PBEsol+D3 run on K3B6O10Cl (KBOC) (No. 160) finished: theoretical width of the largest electronic gap close to EF = 5.381 eV, theoretical energy separation between the highest filled and lowest empty states = 5.381 eV
LAK run on SrMgGe (Pnma), Sb substituting for Ge, 1 in 8 finished: theoretical width of the largest electronic gap close to EF = 0.363 eV, theoretical energy separation between the highest filled and lowest empty states = 0.000 eV
HSE run on Al4B2As3Sb3 (No. 8), selenium dopant on an arsenic site (next to 1 B), doped with 16.7% selenium (remark: doubtful) finished: theoretical width of the largest electronic gap close to EF = 0.648 eV
r²SCAN run on Hg3Zn5S6Se2 (P3m1) finished: theoretical width of the largest electronic gap close to EF = 0.217 eV, theoretical energy separation between the highest filled and lowest empty states = 0.217 eV
DD-PBE0 run on Y2C3N6 (No. 2) finished: theoretical width of the largest electronic gap close to EF = 4.046 eV, theoretical energy separation between the highest filled and lowest empty states = 4.046 eV
HSE run on Mg2PN3 (Cmc21), Nb substituting for Mg, 1 in 12 finished: theoretical width of the largest electronic gap close to EF = 1.783 eV, theoretical energy separation between the highest filled and lowest empty states = 1.572 eV, total spin moment ms of the cell = 3 μ_B [experiment: undoped Mg2PN3 (Cmc21): band gap = 5.0 eV (powder, diffuse reflectance)]
GGA-PBEsol run on Ga2Al2PAs3 (Cm) finished: theoretical width of the largest electronic gap close to EF = 1.245 eV, theoretical energy separation between the highest filled and lowest empty states = 1.245 eV
HSE run on Cs2FeNiC6N6 (Fm-3m), neutral Cs vacancy, 32-atom cell finished: theoretical width of the largest electronic gap close to EF = 3.877 eV, theoretical energy separation between the highest filled and lowest empty states = 0.000 eV, total spin moment ms of the cell = 5 μ_B, maximum atom-resolved spin moment = 1.757 μ_B
HSE06+SOC run on V2CdBr6 (vanadium cadmium bromide), 2D sheet finished: theoretical width of the largest electronic gap close to EF = 3.456 eV, theoretical energy separation between the highest filled and lowest empty states = 3.456 eV, maximum atom-resolved spin moment = 2.690 μ_B, maximum absolute site-resolved orbital moment m_orb = 0.022 μ_B
HSE run on ordered Cd0.6Zn0.4S0.8Te0.2 (No. 5), indium dopant on a cadmium site (site 1 of 3), 1 out of 9 finished: theoretical width of the largest electronic gap close to EF = 1.064 eV, theoretical energy separation between the highest filled and lowest empty states = 0.000 eV
HSE run on KInO2 (R-3m) finished: theoretical width of the largest electronic gap close to EF = 3.727 eV, theoretical energy separation between the highest filled and lowest empty states = 3.727 eV
DD-r2SCANH run on thortveitite (scandium disilicate) (No. 12), titanium dopant on a silicon site, 1 out of 8 finished: theoretical width of the largest electronic gap close to EF = 7.777 eV, theoretical energy separation between the highest filled and lowest empty states = 7.777 eV
HISS run on ordered In0.5Ga0.5S0.125Se0.875 (No. 8), neutral sulfur-on-indium antisite defect (site 3 of 4), 48-atom simulation cell finished: theoretical width of the largest electronic gap close to EF = 0.754 eV, theoretical energy separation between the highest filled and lowest empty states = 0.727 eV, total spin moment ms of the cell = 1 μ_B, maximum atom-resolved spin moment = 0.590 μ_B
HSE run on RbAg3S2 (rubidium silver sulfide) (No. 12), iodine dopant on a sulfur site (site 2 of 2), 1 out of 12 finished: theoretical width of the largest electronic gap close to EF = 1.029 eV, theoretical energy separation between the highest filled and lowest empty states = 0.000 eV
r2SCAN+rVV10 run on Sc3InAl2N6 (Pm), Ca substituting for Sc (site 2 of 3), 1 in 12 finished: theoretical width of the largest electronic gap close to EF = 1.618 eV, theoretical energy separation between the highest filled and lowest empty states = 0.000 eV
GGA-PBEsol run on Be3ZnO4 (I-42m), Al substituting for Zn, 1 in 4 finished: theoretical width of the largest electronic gap close to EF = 4.293 eV, theoretical energy separation between the highest filled and lowest empty states = 0.000 eV